First-principles data

According to HSE06, Ba1 Cl4 La1 (#15) has a theoretical band gap of 0.00 eV.

At the HSE06 level, Li2PbUCl8 (P-1) shows a theoretical band gap of 3.13 eV.

According to r2SCAN, Al5 Zr3 (#63) has a states at the Fermi level per eV per atom of its element (Zr 4d) of 0.60 and a states at the Fermi level per eV per atom of its element (Al 3p) of 0.14.

At the r2SCAN level, La2CrPd3As4 (P-4m2) shows an electrons per atom (filled shells, Pd 4d) of 9.2, a band centre from the Fermi level (filled shells, Pd 4d) of -3.74 eV, an electrons per atom (filled shells, As 4s) of 1.6, a band centre from the Fermi level (filled shells, As 4s) of -11.59 eV, an electrons per atom (filled shells, As 4p) of 3.6 and a band centre from the Fermi level (filled shells, As 4p) of -3.84 eV.

At the r2SCAN level, 2H-CuAlO2 (P63/mmc) shows an electrons per atom (filled shells, Cu 3d) of 9.6, a band centre from the valence band top (filled shells, Cu 3d) of -1.70 eV, an electrons per atom (filled shells, Al 3p) of 0.7, a band centre from the valence band top (filled shells, Al 3p) of -5.96 eV, an electrons per atom (filled shells, O 2p) of 5.2 and a band centre from the valence band top (filled shells, O 2p) of -5.13 eV.

According to r2SCAN, La2CuInSe5 (Cmc21) has a volume of 24.4 Å³/atom. When La2CuInSe5 (Pnma) is measured, the volume is 24.26 Å³/atom (295 K, diffraction).

According to r2SCAN, In1 Pd2 Zn2 (#127) has a permittivity at 633 nm (ε1) of -9.5 and a permittivity at 633 nm (ε2) of 13.

At the r2SCAN+rVV10 level, Cl6 Mg1 Pb1 Rb2 (#225) shows a band centre from the valence band top (filled shells, Cl 3p) of -1.74 eV.